monoclinic Pt2MgCoO4 (P2/m) by PBEsol → volume per atom 10.5 Å³ per atom
AuAgCd2 (Fm-3m) by PBE → volume per atom 19.3 Å³ per atom; vs observed: volume 18.35 Å³/atom (diffraction)
ThHf2O6 (P-31m) by r²SCAN → highest Gamma-point phonon wavenumber of the calculated cell 706.9 cm^-1
monoclinic TaNbO5 (Pm), uniaxial [001] strain of +3% by MACE-MPA-0 (machine-learned potential) (remark: doubtful) → elastic strain energy 4.451 meV atom⁻¹, uniaxial normal stress (compression negative) 3.411 GPa
orthorhombic MnFe2Pt2Pd7 (Pmm2) by PBE → calculated bandgap 0.00 eV
trigonal ordered Cd0.5Zn0.5O (P3m1), uniaxial [0001] strain of -0.75% by PBEsol → average Poisson strain 0.322 %
trigonal In5ScN6 (P31m), constrained to the In5AlN6 lattice by r2SCAN+D3(BJ)-ATM → harmonic mean of the directional hole effective masses 0.443 m₀
monoclinic ZrSnPt2S8 (C2/m) by PBEsol → electron effective mass m* 0.37 m₀